DFT results

When SnCu2GeO6 (space group #146) is calculated with DFT-PBE, the crystallographic density D_x is 6.265 g/cm3, the avg. NN distance r_NN is 1.981 Å, the lattice constant a is 5.215 Å, the unit-cell parameter c is 13.99 Å and the mean Cu-site bond distance (CN = 6) is 2.151 Å.
When Ti2VMoSi4 (space group Pmm2) is calculated with DFT-PBE, the crystallographic density D_x is 5.098 g/cm3, the avg. NN distance r_NN is 2.599 Å and the mean V-site bond distance (CN = 10) is 2.681 Å.
When Fe5Y (space group #191) is calculated with DFT-PBEsol, the crystallographic density D_x is 7.553 g/cm3, the avg. NN distance r_NN is 2.476 Å, the lattice constant a is 4.903 Å, the unit-cell parameter c is 3.887 Å and the Fe-site bond distance averaged over the first neighbor shell is 2.420 Å. In experiments on Fe5Y (P6/mmm), a = 4.87, c = 4.06 Å (diffraction).
We ran DFT-PBE on Ni2MnIn (space group P42/mmc) and found that its crystallographic density D_x is 8.467 g/cm3, its avg. NN distance r_NN is 2.579 Å, its lattice constant a is 6.161 Å and its unit-cell parameter c is 5.933 Å.
When CuCoNi2 (space group F-43m) is calculated with DFT-PBEsol, the crystallographic density D_x is 9.263 g/cm3, the avg. NN distance r_NN is 2.408 Å, the lattice constant a is 5.561 Å and the mean Cu-site bond distance (CN = 8) is 2.408 Å.
We ran DFT-PBE on AlTa6Si (space group #200) and found that its crystallographic density D_x is 13.74 g/cm3, its avg. NN distance r_NN is 2.649 Å, its lattice constant a is 5.165 Å and its mean Ta-site bond distance (CN = 14) is 3.002 Å.
When ScY2GaN4 (space group Cm) (at 7.5 GPa) is calculated with DFT-PBEsol, the crystallographic density D_x is 5.194 g/cm3, the avg. NN distance r_NN is 2.036 Å and the mean Y-site bond distance (CN = 4) is 2.228 Å.
When TiTaRu2 (space group P4/mmm) is calculated with DFT-PBEsol, the crystallographic density D_x is 12.10 g/cm3, the avg. NN distance r_NN is 2.660 Å, the lattice constant a is 3.064 Å, the unit-cell parameter c is 6.299 Å and the mean Ta-site bond distance (CN = 14) is 2.878 Å.
We ran DFT-PBEsol on NiSe (space group #225) ((001)-plane biaxial strain: +1%) and found that its crystallographic density D_x is 7.648 g/cm3, its avg. NN distance r_NN is 2.439 Å, its min. Se–1NN distance is 2.439 Å, its longest Se bond length in the first coordination shell is 2.475 Å and its strain perpendicular to the (001) plane is -0.495 %. As measured, unstrained NiSe (mäkinenite, R3m) has a density of 7.23 g/cm³.
When GaAgO2 (space group #123) is calculated with rev-vdW-DF2, the crystallographic density D_x is 6.744 g/cm3, the avg. NN distance r_NN is 2.077 Å, the lattice constant a is 3.799 Å, the unit-cell parameter c is 3.576 Å and the mean Ag-site bond distance (CN = 4) is 2.609 Å.
We ran DFT-PBE on Ru3Pt2 (space group #139) and found that its crystallographic density D_x is 15.91 g/cm3, its avg. NN distance r_NN is 2.695 Å, its lattice constant a is 2.718 Å, its unit-cell parameter c is 19.59 Å and its mean Ru-site bond distance (CN = 12) is 2.707 Å.
We ran DFT-r2SCAN on Pu2C3-type Lu2C3 (space group I-43d) and found that its crystallographic density D_x is 10.05 g/cm3, its avg. NN distance r_NN is 1.777 Å, its lattice constant a is 7.991 Å and its mean Lu-site bond distance (CN = 9) is 2.570 Å. In the lab, it shows a density of 9.88 g/cm³ (Pu2C3 type, X-ray density; prepared at 70 kbar, 1300 C, X-ray diffraction) and a = 8.035 Å (Pu2C3 type, prepared at 70 kbar, 1300 C, X-ray diffraction).
We ran DFT-PBEsol on TaGaSr2N4 (space group #99) and found that its crystallographic density D_x is 6.705 g/cm3, its avg. NN distance r_NN is 2.082 Å, its lattice constant a is 3.894 Å, its unit-cell parameter c is 7.872 Å and its Ta-site bond distance averaged over the first neighbor shell is 1.882 Å.
When TaHfSi (space group #62) is calculated with DFT-PBE, the crystallographic density D_x is 12.07 g/cm3, the avg. NN distance r_NN is 2.654 Å, the lattice constant a is 6.985 Å, the b lattice parameter is 3.618 Å, the unit-cell parameter c is 8.438 Å and the mean Ta-site bond distance (CN = 6) is 2.696 Å.
We ran DFT-PBE on MgS (space group #186) and found that its crystallographic density D_x is 2.030 g/cm3, its avg. NN distance r_NN is 2.463 Å, its lattice constant a is 4.032 Å, its unit-cell parameter c is 19.64 Å and its mean Mg-site bond distance (CN = 4) is 2.465 Å. In experiments on MgS (Fm-3m), the density is 2.68 g/cm³ (pycnometry).
When rutile MgF2 (space group P42/mnm) is calculated with DFT-PBEsol, the crystallographic density D_x is 3.166 g/cm3, the avg. NN distance r_NN is 1.984 Å, the lattice constant a is 4.625 Å, the unit-cell parameter c is 3.055 Å and the mean Mg-site bond distance (CN = 6) is 1.993 Å. As measured, it has a density of 3.18 g/cm³ (sellaite) and a = 4.66 Å (rutile).
We ran DFT-PBEsol on BiBPAs (space group #160) and found that its crystallographic density D_x is 6.483 g/cm3, its avg. NN distance r_NN is 2.164 Å, its lattice constant a is 3.548 Å, its unit-cell parameter c is 22.95 Å and its mean Bi-site bond distance (CN = 4) is 2.835 Å.
When AlGaInP3 (space group #156) is calculated with DFT-PBEsol, the crystallographic density D_x is 3.843 g/cm3, the avg. NN distance r_NN is 2.386 Å, the lattice constant a is 3.952 Å, the unit-cell parameter c is 9.724 Å and the mean P-site bond distance (CN = 4) is 2.425 Å.
We ran DFT-PBE on Cu5Ca (space group #191) and found that its crystallographic density D_x is 6.433 g/cm3, its avg. NN distance r_NN is 2.584 Å, its lattice constant a is 5.133 Å, its unit-cell parameter c is 4.048 Å and its Cu-site bond distance averaged over the first neighbor shell is 2.528 Å. Experiment gives it a = 5.092, c = 4.086 Å (Cu5Ca type, at 83.1 at.% Cu).
We ran DFT-PBE on La5Sn3 (space group P63/mcm) and found that its crystallographic density D_x is 6.316 g/cm3, its avg. NN distance r_NN is 3.310 Å, its lattice constant a is 9.539 Å, its unit-cell parameter c is 7.010 Å and its mean Sn-site bond distance (CN = 11) is 3.579 Å.
When ordered Mg0.75Zn0.25O (space group #12) (C2/m-ordered, unlike-pair fraction 46%) is calculated with DFT-PBE, the crystallographic density D_x is 4.311 g/cm3, the avg. NN distance r_NN is 2.125 Å, the lattice constant a is 10.46 Å, the b lattice parameter is 6.039 Å, the unit-cell parameter c is 5.232 Å and the lattice angle β of the conventional cell is 109.4 degrees.
We ran DFT-PBEsol on LuScO3 (space group P3m1) and found that its crystallographic density D_x is 7.570 g/cm3, its avg. NN distance r_NN is 2.146 Å, its lattice constant a is 3.468 Å, its unit-cell parameter c is 5.642 Å and its mean Lu-site bond distance (CN = 7) is 2.287 Å.
When SnPbIn2Li4 (space group #166) is calculated with DFT-PBE, the crystallographic density D_x is 5.903 g/cm3, the avg. NN distance r_NN is 2.956 Å, the lattice constant a is 4.877 Å, the unit-cell parameter c is 23.90 Å and the mean In-site bond distance (CN = 14) is 3.185 Å.
When HfGeSiO6 (space group #3) is calculated with DFT-PBE, the crystallographic density D_x is 3.707 g/cm3, the avg. NN distance r_NN is 1.715 Å, the lattice constant a is 5.387 Å, the b lattice parameter is 6.173 Å, the unit-cell parameter c is 5.686 Å and the lattice angle β of the conventional cell is 117.3 degrees.